Calculated properties

Task: estimate the r2SCAN+rVV10 result for the cubic SrCl2 (1 1 0) surface.
Answer: surface energy γ 0.39 J m-2

Task: estimate the DFT (r2SCAN) result for trigonal Ti2TaC3 in P-3m1, trigonal.
Answer: cell volume per atom 10.5 Å³/atom

Task: estimate the r2SCAN+U result for tetragonal Li9V21O40 in I-4, tetragonal.
Answer: largest local moment 1.53 Bohr magnetons, saturation magnetic polarisation J_s 0.56 T and energy of the lowest non-ferromagnetic order relative to the ferromagnetic state 5 meV per magnetic atom

Task: estimate the HSE06+D3 result for Zn2Te3O8 in C2/c.
Answer: theoretical band gap 4.79 eV
Experimentally, it has a band gap of 3.75 eV (single crystal, optical absorption).

Task: estimate the r2SCAN+U result for O'3-NaNiO2.
Answer: G-modulus 81 GPa and Young's modulus of elasticity 199 GPa

Q: What does DFT-PBEsol give for the hexagonal TmCuPb (0001) surface in P63mc, hexagonal?
A: The surface energy γ is 1.43 J m-2.

Q: What does r2SCAN+rVV10 give for triclinic Ag8Hg16AuIn7Se32 in P1, triclinic?
A: The calculated density is 7.07 g/cm^3, the energy relative to competing phases is 46 meV atom⁻¹, the cohesive energy of the solid is 2.59 eV per atom and the N(E_F) is 0.12 per eV per atom.

Task: estimate the DFT (r2SCAN) result for the rhombohedral HgCd2O3 (10-14) surface in R-3m, rhombohedral.
Answer: surface energy γ 0.53 J m-2